Calculated properties

Task: estimate the DFT-r2SCAN result for Na2Ge2O5 (P4/nmm).
Answer: calculated band gap Eg 2.91 eV

Q: What does r2SCAN+rVV10 give for LiLa2O2(PO4) (C2)?
A: The calculated band gap Eg is 5.04 eV.

Task: estimate the DFT-r2SCAN result for MoO3 (R-3c, rhombohedral).
Answer: calculated band gap Eg 0.68 eV
In the lab, MoO3 (orthorhombic alpha-MoO3, Pnma) shows a band gap of 3.2 eV.

Q: What does DFT-HSE06 give for MgMoO4 (Cmcm, orthorhombic)?
A: The calculated band gap Eg is 5.38 eV.
In experiments on MgMoO4 (C2/m), the band gap is 4.97 eV (single crystal, optical absorption edge).